First-principles data

Within r²SCAN, Ti2ZrHfSi4 [Pmm2, orthorhombic] is found to have a formation energy of -0.53 eV/atom. Within PBEsol, Sn4SeS3 [Pm-3m, cubic] is found to have a volume of 24.3 Å³/atom. BiCsF6 [R-3, rhombohedral] was studied in PBEsol (remark: doubtful; without LO-TO splitting), where its highest zone-center phonon frequency equals 501 cm-1. NbTaN2 [Imm2, orthorhombic] was studied in SCAN, where its volume equals 10.9 Å³/atom. Zn5S2Te3 [R3m, rhombohedral] was studied in r²SCAN, where its hole mass (harmonic mean over directions) equals 0.280 m_e. SnSi3O8 [Immm, orthorhombic] was studied in PBE, where its mean electron effective mass equals 0.35 m_e. ZnSnO2 [P3m1, trigonal] (P = 10 GPa) was studied in PBE, where its volume equals 13.7 Å³/atom. HfZrSnSe6 [P3m1] was studied in LDA (remark: doubtful: it includes the strain energy of another functional's geometry), where its formation energy equals -1.00 eV/atom. Within PBEsol, SnZr5N6 [C2/m, monoclinic] is found to have a volume of 12.3 Å³/atom. NbYMg2O6 [Cc, monoclinic] was studied in PBE, where its mean distance from the Nb site to its 6 nearest neighbours equals 2.030 Å. Li6NI3 [I4/m, tetragonal] was studied in PET-OMat-S (machine-learned potential), where its lowest optical phonon at the zone centre (negative if imaginary) equals -78.17 cm⁻¹. Within PBE+U, W2CoRbO8 [C2/m, monoclinic] is found to have a largest spin moment on one atom of 3.180 μB. Within PBE+U, NaTi2V3O8 [Cm] is found to have a lattice constant a of 10.71 Å, a lattice constant b of 6.042 Å, a lattice constant c of 6.207 Å and a β of the conventional cell of 125.0 °. Within WC, orthorhombic InLiSe2 (-3% isotropic strain within the (010) plane) is found to have a mean electron effective mass of 0.21 m_e. Within GFN1-xTB (tight binding), wurtzite GaAs [P63mc] is found to have a volume of 24.1 Å³/atom. Measurements on GaAs (F-43m) find a volume of 22.59 Å³/atom (diffraction). tetragonal HfO2 (-2% isotropic strain within the (001) plane) was studied in HSE06@PBE, where its theoretical band gap equals 6.50 eV. In experiments on unstrained HfO2 (monoclinic, P21/c), the band gap is 5.31 eV (powder, 300 K, diffuse reflectance).